{"formula": "perovskite RbMnF3", "sg": "Pm-3m", "xc": "r2SCANh", "magnetic moment [μB/atom]": 0.00}
{"formula": "triclinic CuRe2O8", "sg": "P-1", "xc": "r2SCAN+rVV10", "crystal density [g/cm^3]": 5.65, "formation energy with respect to competing phases [meV atom⁻¹]": -49, "cohesive energy of the solid [eV/atom]": 5.44}
{"formula": "trigonal SnO2", "sg": "P-3m1", "xc": "r2SCAN+rVV10", "theoretical minimum vertical gap of the isolated monolayer minus its band gap [eV]": 0.60, "single-layer E_vac − E_VBM (E_vac − E_F for a metal) [eV]": 8.75, "vacuum level offset ΔE_vac between the two sides of an isolated layer [eV]": 0.00, "theoretical bulk-to-monolayer band-gap widening [eV]": 0.94, "net magnetic moment per unit area of a freestanding monolayer [μB per nm²]": 0}
{"formula": "cubic RhPd3Zn4", "sg": "Im-3m", "xc": "DFT (r2SCAN)", "cell volume per atom [A^3/atom]": 13.7}
{"formula": "SiBPO6", "sg": "P1", "xc": "DFT (r2SCAN)", "crystal density [g/cm^3]": 2.92, "formation energy with respect to competing phases [meV atom⁻¹]": 49, "cohesive energy of the solid [eV/atom]": 6.09}
{"formula": "monoclinic PSF3", "sg": "P2_1/c", "xc": "r2SCAN+D3", "cell volume per atom [A^3/atom]": 18.0}
{"formula": "Na2CdS2", "sg": "C2/m", "xc": "hybrid DFT (HSE06)", "theoretical smallest valence-to-conduction band separation at the same k-point [eV]": 2.96}
{"formula": "tetragonal Ta4MnFeB4", "sg": "P4/mnc", "xc": "DFT (r2SCAN)", "magnetic moment [μB/atom]": 0.00}
{"formula": "Sr2SbI", "sg": "P63/mmc", "xc": "DFT (r2SCAN)", "magnetic moment [μB/atom]": 0.00}
{"formula": "C15 PuIr2", "xc": "DFT (r2SCAN)", "crystal density [g/cm^3]": 19.31, "formation energy with respect to competing phases [meV atom⁻¹]": -116, "cohesive energy of the solid [eV/atom]": 6.53, "density of states at the Fermi energy [per eV per atom]": 1.21}
{"formula": "orthorhombic NaVF3", "sg": "Fddd", "xc": "r2SCAN+rVV10", "enthalpy of formation [eV/atom]": -2.99}
{"formula": "orthorhombic Rb3VSe4", "sg": "Pnma", "xc": "DD-r2SCANH with spin-orbit coupling", "theoretical E_gap [eV]": 2.99}
{"formula": "tetragonal Cu2CdZrTe4", "sg": "P-42m", "xc": "HSEsol", "cell volume per atom [A^3/atom]": 29.3}
{"formula": "orthorhombic ZnFeOCl3", "sg": "Pmm2", "xc": "r2SCAN+U+rVV10", "crystal density [g/cm^3]": 3.39, "formation energy with respect to competing phases [meV atom⁻¹]": 16}
{"formula": "hexagonal Zr3Ti2Sn3C", "sg": "P6_3/mcm", "xc": "DFT-PBEsol", "crystal density [g/cm^3]": 7.46, "density of states at the Fermi energy [per eV per atom]": 0.70}
{"formula": "C15 HfW2", "sg": "Fd-3m", "xc": "DFT-PBE", "cell volume per atom [A^3/atom]": 18.4, "expt.": "volume 18.28 Å³/atom (diffraction)"}